crystal & space group & case & functional & remark & result & measured \\
\hline
YTlSnI$_6$ & P312, trigonal & - & MS-PBEl & - & ΔH$_f$ -1.01 eV/atom & - \\
rhombohedral BaTiO3 & R3m & - & DFT (PBEsol) & without LO-TO splitting & top zone-centre optical mode 513 1/cm & highest zone-centre phonon 522 cm⁻¹ (single crystal, Raman scattering) \\
RbCrS$_2$ & R3m, rhombohedral & -1% biaxial strain in the (10-10) plane & rVV10+U & - & theoretical energy band gap 1.51 eV & - \\
Sn$_2$CN$_4$ & Aea2, orthorhombic & -1.2% uniaxial strain along [001] & DFT (PBEsol) & - & total (electronic + ionic) dielectric constant 11.0 & - \\
WReS3Te & P3m1 & - & r²SCAN+D3(BJ) & - & average DOS within approximately ±0.2 eV of the Fermi level 0.382 states/eV per atom & - \\
FeAlO$_4$ & P2$_1$/c, monoclinic & - & DFT (PBEsol) & not the ground state & V/N 8.9 Å3/atom & - \\
Sr$_2$Au & Fm$\bar{3}$m, cubic & - & SevenNet-0 (machine-learned potential) & - & modulus of rigidity (Hill average) 8.58 GPa; modulus of elasticity (Hill average) 22.96 GPa; second-order elastic constant C$_{11}$ 49.31 GPa; second-order elastic constant C$_{12}$ 10.88 GPa; second-order elastic constant C$_{44}$ 4.65 GPa; isotropic Poisson ratio (VRH) 0.339 & - \\
ScNbO$_4$ & C2/m, monoclinic & - & PET-OMat-S+D3(BJ) (machine-learned potential) & - & compression modulus 154 GPa & - \\